Calculated properties

HSE06@PBE gives hexagonal La2O3 [P-3m1] (+3% uniaxial strain along [11-20]) a calculated electronic band gap of 5.6 eV. Experiment gives unstrained La2O3 (P-3m1) a band gap of 5.5 eV (optical edge).

GLLB-SC gives ScGaAl2N4 [P-42m] (+0.75% shear strain between [001] and [100]) a calculated electronic band gap of 4.9 eV.

DFT-HSE06 gives Al5B2As7 [R3m] a calculated electronic band gap of 1.2 eV.

revTPSS predicts that CoPt3SiGe3 [Pm] has a calculated electronic band gap of 0.0 eV.

DFT-HSE06 predicts that ordered Sn0.5Ge0.5O2 [P-421m] has a calculated electronic band gap of 2.4 eV.

AM05 predicts that GaVO4 (gallium orthovanadate) [Cmmm] (on the lattice of AlVO4) has a calculated electronic band gap of 0.3 eV.

DFT-PBE gives HfNb4N5 [I4/mmm] a calculated electronic band gap of 0.0 eV.

DFT-PBE gives Hg4Zn4S3Te5 [P3m1] (+1.2% uniaxial strain along [1-100]) a calculated electronic band gap of 0.0 eV.

DFT-PBEsol predicts that NaFeO2 (sodium ferrite) [C2/m] (+1% uniaxial strain along [001]) has a calculated electronic band gap of 0.0 eV.

DFT-PBE predicts that WCu [R-3m] has a calculated electronic band gap of 0.0 eV.

LAK predicts that La2FeAlO6 [Fm-3m] (remark: doubtful: the cell isn't fully relaxed) has a calculated electronic band gap of 1.8 eV.

DFT-PBE gives Co4HfZrSi4 [C2/m] (+3% uniaxial strain along [100]) a calculated electronic band gap of 0.0 eV.

PBE+D3(BJ) gives Mo2Re2S5Se3 [Cm] (+3.6% biaxial strain in the (100) plane) a calculated electronic band gap of 0.0 eV.

DFT-PBEsol predicts that InGa5P6 [P3m1] (+1.8% shear strain between [1-100] and [11-20]) has a calculated electronic band gap of 0.8 eV.

rSCAN gives fcc lanthanum metal a calculated electronic band gap of 0.0 eV. As measured, it has a band gap of 0 eV (a metal, no gap).

DFT-r2SCAN predicts that Sn2CSe6 [C222] (remark: doubtful: the gap is so narrow that the bands may be crossed or inverted) has a calculated electronic band gap of 0.1 eV.

WC predicts that WMoO6 [Cmmm] (at 15 GPa) (remark: doubtful: the gap is so narrow that the bands may be crossed or inverted) has a calculated electronic band gap of 0.0 eV.

DFT-HSE06 predicts that NaLaTi2O6 [P4/mmm] has a calculated electronic band gap of 3.5 eV.

HSE03 predicts that SnZnS2 [Pm] (+2% uniaxial strain along [100]) (remark: doubtful: the step to a band edge, which was taken from another method's bands, may not hold here) has a calculated electronic band gap of 0.2 eV.

HSE03 gives Zr3Si3N8 [Imm2] a calculated electronic band gap of 1.9 eV.

GW (G₀W₀@PBE) predicts that SnGe3SSe3 [Pm] (at 1 GPa) has a calculated electronic band gap of 0.8 eV.

PBE0@PBE predicts that CdZn5O6 [P3m1] has a calculated electronic band gap of 2.4 eV.

DFT-HSE06 gives SnGeTe2 [Cm] (+1.2% shear strain between [001] and [010]) a calculated electronic band gap of 0.4 eV.

RPBE predicts that ZrTiTa4Si12 [P2] (on the lattice of ZrTiV4Si12) has a calculated electronic band gap of 0.0 eV.